Calculated properties

PtCu5 (Cmmm), -1% uniaxial strain along [001]; DFT-PBEsol; cell volume per atom 12.1 Å^3/atom
La2NCl3 (Ibam), +0.5% biaxial strain in the (001) plane; PET-MAD-S 1.6 (machine-learned potential); cell volume per atom 24.7 Å^3/atom
CoIn3 (P42/mnm); SevenNet-l3i5 (machine-learned potential); enthalpy of formation -0.03 eV/atom
η-AuSn4 (Ccce); DFT-PBE; cell volume per atom 26.4 Å^3/atom; vs experimental value: AuSn4 (Aea2): volume 24.84 Å³/atom (diffraction)